DFT results

crystal, symmetry, case, method, result, measured
tetragonal Ti₃Mn₂Fe, No. 123, "+3% biaxial strain in (001), no Poisson relaxation", LDA (VWN), computed E_gap 0.0 eV, -
Ga2SbB2P5, Cm, -, r²SCAN, hole conductivity effective mass (directional harmonic mean) 0.339 m₀, -
rhombohedral AuMnS₂, No. 166, -, LDA, average DOS within approximately ±0.2 eV of the Fermi level 0.297 states/eV per atom; ⟨v_F⟩ 2.349 10⁵ m/s; degree of spin polarisation around E_F -68.09 %; largest on-site spin moment 1.853 μB, -
cubic ZrPt₂In, No. 225, -, mBEEF, average DOS within approximately ±0.2 eV of the Fermi level 0.537 states/eV per atom; ⟨v_F⟩ 6.411 10⁵ m/s, -
ScSi2NbO8, I-4, -, r²SCAN, unit-cell parameter a 4.662 angstrom; unit cell dimension c 10.39 angstrom; ρ 4.737 g/cm³; mean distance to the closest neighbouring atom 1.722 angstrom, -
hexagonal Nb₂Ni, No. 194, -, vdW-DF-cx+SOC, average DOS within approximately ±0.2 eV of the Fermi level 1.357 states/eV per atom, -
rhombohedral HfV₃S₆, No. 148, -, HSE03, computed E_gap 1.2 eV, -
Gd2BiO2, I4/mmm, -0.5% uniaxial strain along [001], r²SCAN, magnetic moment per atom 2.8 Bohr magnetons per atom, -
Ge3TiO8, Pmmm, on the lattice of Ge3SiO8, DD-RSH-CAM, computed E_gap 4.9 eV, -
CuInSn, P42/mmc, -, PBEsol, compression modulus 73 GPa, -
AlN, R3m, at 2.5 GPa, PET-MAD-S 1.6 (machine-learned potential), average volume per atom 10 Å^3/atom, AlN (P63mc) at ambient pressure: volume = 10.43 Å³/atom (diffraction)
rhombohedral CdBe₃SeTe₃, No. 160, pressurized to 2 GPa, r²SCAN, unit-cell parameter a 4.024 angstrom; unit cell dimension c 39.87 angstrom; ρ 5.356 g/cm³; mean distance to the closest neighbouring atom 2.385 angstrom; average Be-site bond length (4 nearest neighbors) 2.426 angstrom, -
CsKBrI, R3m, -1% uniaxial strain along [0001], PET-OMat-S (machine-learned potential), strain energy E_s 0.143 meV/atom; uniaxial stress σ (positive in tension) -0.095 GPa, -
YRh2B2, Fddd, -, r²SCAN, ρ 7.373 g/cm³; mean distance to the closest neighbouring atom 2.202 angstrom; unit-cell parameter a 6.182 angstrom; b 9.145 angstrom; unit cell dimension c 10.08 angstrom; average Y-site bond length (18 nearest neighbors) 3.189 angstrom, -
Mg3CdO4, C2/m, -, HSE06, computed E_gap 4.0 eV, -
wurtzite zinc monosulfide, -, under +3% shear between [0001] and [11-20], mTASK, computed min. direct gap 4.186 eV, "unstrained ZnS (2H, P63mc): band gap = 3.91 eV (2 K, gap at Gamma)"